Computed values

formula	space group	method	average volume per atom [Å³/atom]	measured
Mg3WN4	Cmcm, orthorhombic	PBEsol	13.4	-
half-Heusler LiCdAs	F-43m	r2SCAN	20.6	-
YAsTe	Pnma, orthorhombic	r2SCAN	25.5	-
Rb2Sr2PbTe	P4mm, tetragonal	r2SCAN	48.5	-
MoBeB	Pnma	r2SCAN	9.4	-
Mg2MnAs2	P-3m1, trigonal	r2SCAN	20.7	-
Li5Sn	F-43m, cubic	r2SCAN	17.4	-
ScFe6Al6	Immm, orthorhombic	r2SCAN	13.7	-
beta-SbO2	C2/c	r2SCAN	12.9	volume 12.66 Å³/atom (diffraction)
K2LiAlH6	R-3m, rhombohedral	PBE	12.5	-
GdAuSi	P63/mmc, hexagonal	PBE	21.4	-
Ce2NpO6	P-3m1, trigonal	r2SCAN	13.4	-
Cs2LiYBi2	Pmc21, orthorhombic	r2SCAN+rVV10	42.8	-
chromium vanadate	P-421m, tetragonal	PBE+U	10.1	CrVO4 (Cmcm): volume 11.38 Å³/atom (diffraction)
K3PdAs	Cmcm, orthorhombic	PBE	33.5	-
Cs3TaS4	I-43m, cubic	HSE06	38.4	Cs3TaS4 (Pnma): volume 35.46 Å³/atom (153 K, diffraction)